Calculated properties

Compound, Symmetry, Method, Remark, Result, experiment
orthorhombic Ba3Tm2S6, Cmcm, hybrid DFT (HSE06), 4f levels left out, calculated minimum direct band gap 2.57 eV, -
tetragonal Tl2PbBr4, I-42d, hybrid DFT (HSE06), -, calculated minimum direct band gap 3.29 eV, -
cubic LaO2, Pa-3, DFT (PBE), -, magnetization M 0.3 μ_B/atom, -
GdCu4In, F-43m, DFT (PBE), -, bulk modulus B 100 GPa, -
tetragonal sodium hydroxide, I41md, DFT (r2SCAN), -, elastic shear modulus 20 GPa; Young's modulus E 53 GPa, -
hexagonal Sr3LaCo3O9, P-6m2, r2SCAN+U, -, formation enthalpy -2.3 eV per atom, -
triclinic NaLuAu2Cl6, P-1, hybrid DFT (HSE06), -, calculated minimum direct band gap 3.59 eV, -
hexagonal ZrAl3C3, P-6m2, DFT (r2SCAN), -, atomic volume 12 A^3/atom, -
hexagonal Hg3AsS4Br, P63mc, DFT (r2SCAN), -, high-frequency dielectric constant ε_∞ (r2SCAN) 6.57, -
guanajuatite (bismuth(III) selenide), -, r2SCAN+rVV10, -, atomic volume 28 A^3/atom, volume 28.11 Å³/atom (diffraction)
tetragonal LuAgOTe, P4/nmm, r2SCAN+rVV10, -, density 9.13 g/cm³; energy above the lowest-energy combination of other phases 57 meV/atom, -
cubic VPdGa, F-43m, DFT (r2SCAN), -, magnetization M 0.0 μ_B/atom, -